DFT results

RhNi$_{2}$ (P$\bar{3}$m1) / r²SCAN (remark: doubtful: it includes the strain energy of another functional's geometry) / ΔH$_{f}$ 0.05 eV atom⁻¹
ordered Mn$_{3}$Al$_{0.5}$Ga$_{0.5}$C (Fm$\bar{3}$m), +0.8% [111] uniaxial strain / CHGNet 0.3.0 (machine-learned potential) / V/N 11.0 Å^3/atom
GdYN$_{2}$ (P$\bar{6}$m2) / GGA-PBEsol / V/N 17.1 Å^3/atom
Pb2ZrHfO6 (Fm-3m) / SevenNet-0 (machine-learned potential) (remark: without LO-TO splitting) / top zone-centre optical mode 806 cm-1
KScPb$_{2}$O$_{6}$ (Amm2) / r²SCAN+rVV10 (remark: doubtful: it includes the strain energy of another functional's geometry) / ΔH$_{f}$ -1.68 eV atom⁻¹
LiBiV$_{4}$O$_{12}$ (P$\bar{1}$), under 5 GPa / r²SCAN (remark: doubtful) / CBM effective mass 2.19 m_0
α-Sn (Fd-3m) / GGA-PBEsol / V/N 34.7 Å^3/atom; vs expt.: volume 34.19 Å³/atom (diffraction)
VCrCl$_{6}$, sheet, uniaxial strain of -1% in the sheet plane, transverse to the shortest primitive vector / GGA-PBEsol / ionization potential (IP) 5.77 eV
MgZn$_{6}$O$_{7}$ (C2/m), -2.4% [010] uniaxial strain / GGA-PBEsol / CBM effective mass 0.21 m_0
TaHfSi$_{2}$ (R$\bar{3}$m) / GGA-PBEsol / volumetric mass density 9.851 g/cm3 / mean nearest-neighbour (NN) spacing 2.579 Å / lattice parameter along the a axis 3.658 Å / lattice parameter c 18.14 Å / mean distance between the hafnium site and the 6 closest atoms 2.635 Å
marcasite-type RuAs$_{2}$ (Pnnm) / HSE06@PBE / computed electronic band gap 0.94 eV; vs expt.: band gap 0.69 eV (powder, temperature-dependent resistivity)
SnP$_{2}$S$_{6}$, sheet, biaxially strained in plane by +4% / GGA-PBE / ionization potential (IP) 6.51 eV